matlockite-type ClOSm was studied in r2SCAN meta-GGA (remark: 4f moments left out), where its net magnetic moment μ equals 0.00 μB/atom.
Within r²SCAN+rVV10, at 300 K with vibrations, CaGeTe2 in Pm, monoclinic is found to have an equilibrium volume at 300 K (r2SCAN + phonons) of 30.87 Å^3/atom.
Within r²SCAN with the coupling to phonons, intermetallic Zr6PdZn in I4/mmm, tetragonal is found to have a γ (r2SCAN, with SOC correction if any) of 16.18 mJ/(mol K²).
CNTi4 in Imma, orthorhombic was studied in r²SCAN+rVV10, where its ΔHf equals -1.10 eV/atom.
Sc3Hf5N8 (scandium hafnium nitride) in R-3m, rhombohedral was studied in r2SCAN meta-GGA, where its G equals 187 GPa and its E equals 451 GPa.
Within HSE06 hybrid DFT, KO12Sb3Zn4 in R3, rhombohedral is found to have a static relative permittivity of 9.6.
Within phonons alone in r²SCAN, at 300 K, YC (yttrium carbide) in C2/m, monoclinic is found to have an electron λ_mfp (300 K, r2SCAN, any SOC correction applied) of 3.6 nm and a resistivity due to phonon scattering at 300 K, calculated with the r2SCAN functional and any correction for spin-orbit interaction of 60.22 uOhm cm.
Within r2SCAN meta-GGA, SrIrGe3 (strontium iridium germanide) in I4mm, tetragonal is found to have a G of 46 GPa and an E of 119 GPa.
CoTe (cobalt telluride) in P63/mmc, hexagonal was studied in r²SCAN+rVV10, where its calculated band gap equals 0.00 eV.
Within r2SCAN meta-GGA, SrIn2O4 (strontium indium oxide) in P21/c, monoclinic is found to have a net magnetic moment μ of 0.00 μB/atom.
Within r2SCAN meta-GGA, intermetallic TcZnSn4 in I4/mcm, tetragonal is found to have an energy width of the hyperbolic regime of 0.00 eV, a C* of 2, a L* of 79.7, an a* (+ red, − green) of -2, a CIELAB b* of 1 and a lowest of the three principal plasma energies of 1.87 eV.
Within r²SCAN+rVV10, the (101) surface of Ag3PS4 in Pmn21 is found to have a surface formation energy of 0.44 J/m2.
intermetallic BaCaSn in Pnma, orthorhombic was studied in AMSET without the carriers' screening of phonons (r²SCAN's bands fitted to HSE06's, with spin-orbit coupling), where its polar optical phonon (POP) fraction of intrinsic hole scattering at 600 K equals 92 %, its AMSET peak σS² along the most favorable axis divided by σS² along the least favorable axis at equal p-type doping and 600 K equals 8.3, its p-type PF_max (AMSET, best axis, 600 K) equals 11.1 μW/(cm K²), its σ (p = 10¹⁹ cm⁻³, 600 K, AMSET) equals 12 S/cm and its AMSET-calculated mobility at 600 K for a hole concentration of 10¹⁹ cm⁻³ equals 7 cm² V⁻¹ s⁻¹.
Hg4SSe3 in P-43m, cubic was studied in r²SCANh, where its ρ_calc equals 7.84 g/cc and its energy above the convex hull of competing phases equals 11 meV/atom.
AuGeTe in Pmn21, orthorhombic was studied in r²SCAN+D4, where its bulk modulus equals 35 GPa.
α-CoO4S was studied in r2SCAN meta-GGA, where its net magnetic moment μ equals 0.00 μB/atom.
Cu2InAlSe2S2 in P1 was studied in HSE06 hybrid DFT, where its calculated minimum direct energy gap equals 1.77 eV.
hexagonal SZn was studied in AMSET without the carriers' screening of phonons (r²SCAN's bands fitted to HSE06's, with spin-orbit coupling), where its p-type carrier mobility at 600 K computed with AMSET equals 8 cm² V⁻¹ s⁻¹, its maximum p-type power factor at 600 K from AMSET equals 13.2 μW/(cm K²), its AMSET-predicted Seebeck coefficient α at nh = 10¹⁹ cm⁻³ and T = 600 K equals 454 uV/K, its figure of merit zT at 600 K and optimal hole doping, using an assumed value of κl equals 0.45, its AMSET hole mobility along the second-best axis at 600 K equals 9 cm² V⁻¹ s⁻¹ and its Fröhlich scattering rate for holes in the pristine material at 600 K equals 189.8 per ps.
Within r2SCAN meta-GGA, ε-Al8Fe5 is found to have a net magnetic moment μ of 0.00 μB/atom.
MgNi4As2 (magnesium nickel arsenide) in P42/mnm, tetragonal was studied in r2SCAN meta-GGA, where its net magnetic moment μ equals 0.00 μB/atom.
IrSb in P63/mmc was studied in DFT (PBEsol), where its net magnetic moment μ equals 0.00 μB/atom.
GeTeZr2 in P63/mmc, hexagonal was studied in r2SCAN meta-GGA, where its energy width of the hyperbolic regime equals 0.00 eV, its C* equals 3, its L* equals 72, its a* (+ red, − green) equals -3, its CIELAB b* equals 2 and its lowest of the three principal plasma energies equals 2.24 eV.
The (103) face of defect chalcopyrite CdGa2Te4 in I-4, tetragonal was studied in r²SCAN+rVV10, where its surface formation energy equals 0.51 J/m2.
Ni3P in I-4 was studied in r2SCAN meta-GGA, where its ρ_calc equals 8.08 g/cc, its energy above the convex hull of competing phases equals -16 meV/atom, its E_coh equals 4.77 eV/atom and its electronic DOS g(EF) equals 0.54 per eV per atom. Measurements on Ni3P (I-4) find a density of 7.66 g/cm³ (X-ray).
LiInMo2O8 (lithium indium molybdenum oxide) in C2/c, monoclinic was studied in r2SCAN meta-GGA, where its volume per atom equals 11.4 Å^3/atom. When it is measured, the volume is 11.33 Å³/atom (diffraction).
The (01-12) face of Zr3O (zirconium oxide) in R-3c, rhombohedral was studied in DFT (PBEsol), where its workfunction equals 3.55 eV.
beta-NaFeO2-type InLiS2 was studied in HSE06 hybrid DFT, where its calculated band gap equals 3.32 eV. Experiment gives it a band gap of 3.59 eV (298 K).
Within r²SCAN+rVV10, the (100) face of NaLiTe (sodium lithium telluride) in Pnma, orthorhombic is found to have a surface formation energy of 0.43 J/m2.
InAl3Te4 (indium aluminum telluride) in P63mc, hexagonal was studied in HSEsol, where its volume per atom equals 32.0 Å^3/atom.
intermetallic Mg2Pd3Au in P4/mmm, tetragonal was studied in G0W0@r²SCAN, where its G0W0 quasiparticle lifetime of electrons 2 eV above the Fermi level equals 8.5 fs, its hot-electron inelastic mean free path at 2 eV calculated with G0W0 equals 9.9 nm, its hot-electron inelastic mean free path at 5 eV calculated with G0W0 equals 1.9 nm, its G0W0 quasiparticle lifetime of holes 2 eV below the Fermi level equals 11.3 fs and its hole λ_inel (2 eV, G₀W₀) equals 2.0 nm.
SrTiN2 (strontium titanium nitride) in P4/nmm, tetragonal was studied in HSE06+D3, where its calculated band gap equals 1.94 eV. In experiments on it, the band gap is 1.63 eV (polycrystal, optical absorption edge).
Within HSE06 hybrid DFT, MgCd7O8 (magnesium cadmium oxide) in P-6m2, hexagonal is found to have a ΔHf of -1.21 eV/atom.